Computed values

Compound; Symmetry; System; Functional; Calculated band-gap energy [eV]; experimental value
CdI2-type platinum dioxide; -; -; r2SCAN+D3(BJ); 1.59; PtO2 (P-3m1): band gap = 1.8 eV (nanostructure, quoted from Jin et al.)
L12 Fe3Al; -; -; LDA; 0.00; Fe3Al (Fm-3m): band gap = 0 eV (metallic, no gap)
3R-molybdenum disulfide; R3m, rhombohedral; ultrathin sheet, 2 monolayers; LDA; 1.14; -
GaAl3As3Bi; R3m; (11-20) surface, 10.3 Å film; LAK; 0.76; -
hexagonal indium monotelluride (InTe); P-6m2, hexagonal; ultrathin sheet, number of layers: 1; HSE06@PBE; 2.21; InTe (P63/mmc): band gap = 1.8 eV (film, 2 layers, scanning tunnelling spectroscopy)
antifluorite K2O; Fm-3m; (110) surface, 6.7 Å film; PBE+D3(BJ); 0.99; -
hexagonal TlMo3Te3; P6_3/m, hexagonal; (0001) slab, 9.2-Å-thick slab; PBEsol; 0.18; -
monoclinic PtSnS4; C2/m, monoclinic; -; HSE06@PBE; 1.23; -
monoclinic In4Te2SeS; Pm, monoclinic; ultrathin sheet, 2 monolayers; HSE06@PBE; 1.47; -
trigonal Ga3P2Sb; P3m1, trigonal; (11-20) slab, 7.9-Å-thick slab; HSE06; 1.47; Ga3P2Sb (alloy, F-43m): band gap = 1.7 eV (film, spectroscopic ellipsometry)
SnGeN2; Ima2; -; r2SCAN; 0.94; -
delta-Ni2Al3; P-3m1; (0001) surface, 19.7 Å film; PBE; 0.00; -
orthorhombic CdI2O6; P2_12_12_1, orthorhombic; ultrathin sheet, 2 monolayers; LDA; 3.00; -
orthorhombic SnGe2SiO8; Pmmm, orthorhombic; -; PBE; 1.36; -
chalcopyrite CuAlS2; I-42d; (110) surface, 9.4 Å film; HSE06; 2.58; bulk CuAlS2 (chalcopyrite, I-42d): band gap = 3.5 eV (direct)
Zn2SSe; P-4m2; -; GW (G0W0 from PBE); 2.66; -